{"compound": "monoclinic copper germanium sulphide", "space_group": "Cc", "method": "r²SCAN0", "unit cell dimension a [Å]": 6.426, "b [Å]": 11.275, "lattice constant c [Å]": 6.405, "β [°]": 108.43, "lab value": "a = 6.439, b = 11.307, c = 6.42 Å (polycrystal, powder XRD, on the paper's own axes)"}
{"compound": "Yb", "space_group": "Fm-3m", "method": "PBE", "unit cell dimension a [Å]": 5.224, "lab value": "a = 5.46 Å (fcc, 298 K)"}